Computed values

r²SCAN predicts that orthorhombic Sr₂La₂CuAgO₈ (Amm2, orthorhombic) has a mean atomic volume of 14 Å³/atom.
r²SCAN+SOC gives La3In4Ge2 (C2/m) a mean atomic volume of 28 Å³/atom.
GGA-PBEsol predicts that chalcopyrite CuGaSe₂ (biaxially strained by +0.8% in the (110) plane) has a mean atomic volume of 22 Å³/atom. Experiment gives unstrained CuGaSe2 (I-42d) a volume of 21.76 Å³/atom (293 K, diffraction).
r²SCAN predicts that BaSrNi6 (R-3m) (at 2 GPa) has a mean atomic volume of 18 Å³/atom.
r²SCAN gives monoclinic HfTi₃O₈ (C2/m, monoclinic) a mean atomic volume of 11 Å³/atom.
GGA-PBEsol predicts that monoclinic SrLaGa₈ (C2/m, monoclinic) has a mean atomic volume of 21 Å³/atom.
r²SCAN gives SrCoPdO6 (P-31m) a mean atomic volume of 13 Å³/atom.
r²SCAN predicts that NaCl has a mean atomic volume of 22 Å³/atom. As measured, NaCl (Fm-3m) has a volume of 22.43 Å³/atom (diffraction).
HSE predicts that Pt7Al (Fm-3m) (at 6 GPa) has a mean atomic volume of 15 Å³/atom.
PET-OMat-S (machine-learned potential) predicts that tetragonal Zr₈Ru₃Pd (P4/mmm, tetragonal) has a mean atomic volume of 19 Å³/atom.
GGA-PBEsol gives monoclinic BaPbIn₄O₈ (Pm, monoclinic) a mean atomic volume of 19 Å³/atom.
GFN1-xTB (tight binding) gives monoclinic Ga₃PAs₂ (C2/m, monoclinic) (C2/m-ordered, unlike-pair fraction 50%) a mean atomic volume of 19 Å³/atom.
PET-OMat-S (machine-learned potential) gives trigonal In₂AlAs₂Sb (P3̄m1, trigonal) a mean atomic volume of 24 Å³/atom.
vdW-DF3-opt2 predicts that Zr2NiAsP (P63/mmc) has a mean atomic volume of 17 Å³/atom.
GGA-PBEsol gives orthorhombic Ni₂Cu (Immm, orthorhombic) a mean atomic volume of 11 Å³/atom.
GGA-PBEsol predicts that orthorhombic MgFePd₆ (Cmcm, orthorhombic) has a mean atomic volume of 14 Å³/atom.
HSE predicts that orthorhombic Pd₂Cu₇Sn₃ (Imm2, orthorhombic) has a mean atomic volume of 15 Å³/atom.
PET-OMat-S (machine-learned potential) gives monoclinic Ba₄SnGeBi₄ (Cm, monoclinic) (biaxially strained by +1.2% in the (010) plane) a mean atomic volume of 40 Å³/atom.
GGA-PBEsol predicts that rhombohedral SrFeBi₂O₆ (R3, rhombohedral) (↑↑ spin arrangement) has a mean atomic volume of 14 Å³/atom.
MS0 gives cubic TiV₂Mo (Fm3̄m, cubic) a mean atomic volume of 15 Å³/atom.
GGA-PBEsol gives tetragonal BeMnS₂ (I4̄2d, tetragonal) (under an applied pressure of 4.5 GPa) a mean atomic volume of 16 Å³/atom.
GGA-PBEsol gives D019 Ti₃Sn (P6₃/mmc, hexagonal) (uniaxial [0001] strain of -0.75%) a mean atomic volume of 17 Å³/atom.
r²SCAN predicts that cubic Ba₄Te₃S (Pm3̄m, cubic) has a mean atomic volume of 42 Å³/atom.
SevenNet-l3i5+D3(BJ) (machine-learned potential) gives cubic perovskite SrSiO₃ a mean atomic volume of 10 Å³/atom. Experiment gives SrSiO3 (C2/c) a volume of 14.92 Å³/atom (293 K, diffraction).
r²SCAN gives monoclinic La₂Pd₄Pt₂Ga (C2/m, monoclinic) a mean atomic volume of 19 Å³/atom.
r²SCAN+D3(BJ) predicts that trigonal Zr₄S₂Se₅Te (P3m1, trigonal) (biaxially strained by -0.5% in the (0001) plane) has a mean atomic volume of 25 Å³/atom.
GGA-PBEsol predicts that orthorhombic Sr₄Ni₃As (Pmm2, orthorhombic) has a mean atomic volume of 25 Å³/atom.
r²SCAN gives monoclinic Ir₄CuAuZn₆ (C2/m, monoclinic) (Immm ordered phase) a mean atomic volume of 14 Å³/atom.
r²SCAN+D3(BJ) predicts that triclinic C₁₀H₁₄O₄Pt (P1̄, triclinic) (biaxially strained by -1.6% in the (001) plane) has a mean atomic volume of 9 Å³/atom. When unstrained C10H14O4Pt (P-1) is measured, the volume is 9.54 Å³/atom (200 K, diffraction).
r²SCAN predicts that trigonal Sr₃Mg₂Cu₂As₄ (P3̄m1, trigonal) has a mean atomic volume of 23 Å³/atom.
GGA-PBEsol predicts that tetragonal Ba₂CoF₆ (I4/mmm, tetragonal) has a mean atomic volume of 15 Å³/atom.
r²SCAN gives ScTiMn2Cu8Ga4 (I4/mmm) a mean atomic volume of 13 Å³/atom.